Calculated properties

formula & symmetry & case & theory & remark & result & observed \\
\hline
In$_5$AlP$_5$As & P3m1 & +2.4% uniaxial strain along [1-100] & PET-OMAD-S (machine-learned potential) & - & ΔE vs. the undeformed cell 3.779 meV atom⁻¹; axial stress under uniaxial loading (tensile positive) 2.020 GPa & - \\
ordered AlP$_{0.25}$As$_{0.75}$ & Amm2 & - & PBE & - & isotropic aggregate V$_P$ 6.184 km s⁻¹; transverse sound velocity v$_t$ of the polycrystalline aggregate 3.547 km s⁻¹; Debye characteristic temperature from elastic data 413.5 K & - \\
Ga$_2$SbCl & R$\bar{3}$m & - & PBEsol & - & V/N 23.8 Å^3/atom & - \\
paraelectric lithium niobate & - & -1.5% biaxial strain in the (0001) plane & PBEsol & - & V/N 10.4 Å^3/atom & unstrained LiNbO3 (R-3c): volume = 10.29 Å³/atom (diffraction) \\
MoSSe & P$\bar{6}$m2 & -0.75% biaxial strain in the (0001) plane & PBE+D3(BJ) & - & calculated band-gap energy 0.75 eV & MoSSe (P3m1): optical gap = 1.78 eV (film, 1 layer, 0 K, photoluminescence of the neutral exciton) \\
KLaHf$_2$O$_6$ & P4/mmm & - & SevenNet-0 (machine-learned potential) & - & elastic stiffness c44 72.21 GPa; polycrystalline Poisson's ratio ν (Hill average) 0.278; isotropic aggregate V$_P$ 6.184 km s⁻¹; transverse sound velocity v$_t$ of the polycrystalline aggregate 3.428 km s⁻¹; Debye characteristic temperature from elastic data 471.1 K & - \\
LaMn$_2$Si$_2$ & I4/mmm & +4.5% uniaxial strain along [110] & PBE & - & magnetic moment per atom 0.73 Bohr magnetons per atom & unstrained LaMn2Si2 (ThCr2Si2 type, I4/mmm): saturation moment per atom = 0.616 μB (powder, 4.2 K, at 20 kOe, Faraday method) \\
Al$_3$SbAs$_2$ & P3m1 & - & PBEsol & - & D$_{calc}$ 3.906 g/cm³; mean nearest-neighbor separation 2.493 angstrom; cell length a 4.131 angstrom; c 10.14 angstrom; mean distance d$_{avg}$ of the 4 nearest atoms from the Sb site 2.612 angstrom & - \\
orthorhombic InS & Pnnm & -0.75% biaxial strain in the (001) plane & PBEsol & - & longest In–neighbour distance in the first coordination sphere 2.760 angstrom; strain perpendicular to the (001) plane 0.416 % & - \\
indium sulfide & R$\bar{3}$m & +1.5% biaxial strain in the (0001) plane, other dimensions held & PBE+D3(BJ) & - & mean nearest-neighbor separation 2.600 angstrom; d$_{min}$(In–first shell) 2.538 angstrom; longest In–neighbour distance in the first coordination sphere 2.850 angstrom & - \\
HfMoS$_4$ & P$\bar{6}$m2 & - & r2SCAN+D3(BJ) & - & V/N 19.9 Å^3/atom & - \\
Rb$_3$TaO$_8$ & I$\bar{4}$2m & - & r2SCAN & - & E$_{form}$ -1.60 eV/atom & - \\
HfZrSe4 & I-4m2 & +3% uniaxial strain along [001], other dimensions held & PBEsol & without LO-TO splitting & highest optical phonon frequency at Γ 205 cm-1 & - \\
3R-CuRhO$_2$ & - & +0.8% uniaxial strain along [1-100] & GLLB-SC & doubtful & orientationally averaged effective hole mass (harmonic average) 2.227 m0 & - \\
4H-silicon carbide & - & +1.2% biaxial strain in the (0001) plane & PET-OMAD-S+D3(BJ) (machine-learned potential) & - & ΔE vs. the undeformed cell 5.303 meV atom⁻¹; avg. in-plane stress (+ = tension) 6.791 GPa & - \\
InScO$_3$ & C2/m & - & LDA & - & calculated minimum vertical band gap 2.973 eV & - \\
BiSbSe$_3$ & - & free-standing 2D crystal & PBE & - & ionization potential (IP) 5.69 eV & - \\
NaLaHfSnO$_6$ & I$\bar{4}$ & +1.6% uniaxial strain along [110], other dimensions held & r2SCAN & - & ΔE vs. the undeformed cell 2.689 meV atom⁻¹; axial stress under uniaxial loading (tensile positive) 4.418 GPa & - \\
demicheleite-(Cl) (bismuth sulfochloride) & - & +3% uniaxial strain along [001] & optB88-vdW & - & V/N 27.0 Å^3/atom & unstrained BiSCl (Pnma): volume = 25.79 Å³/atom (diffraction) \\
ordered MgSe$_{0.25}$Te$_{0.75}$ & Pm & - & HSE06@PBE & - & calculated band-gap energy 2.87 eV & - \\
CaVAsO6 & Cm & - & PBEsol & - & V/N 14.5 Å^3/atom & - \\
MoSn$_2$ & P6$_4$22 & - & MACE-MPA-0 (machine-learned potential) & - & K$_0$ 95 GPa & - \\
SnGe$_2$Si$_3$N$_8$ & Pm & -2.4% biaxial strain in the (010) plane & r2SCAN & - & lowest ω$_{opt}$(Γ) (< 0 if imaginary) 93.11 cm-1; average ε$_∞$ 4.617; orientationally averaged refractive index in the long-wavelength limit 2.149 & - \\
CdZn$_2$Se$_3$ & P3m1 & - & PBE & - & D$_{calc}$ 5.183 g/cm³; mean nearest-neighbor separation 2.513 angstrom; cell length a 4.159 angstrom; c 10.27 angstrom; mean distance d$_{avg}$ of the 4 nearest atoms from the Se site 2.556 angstrom & - \\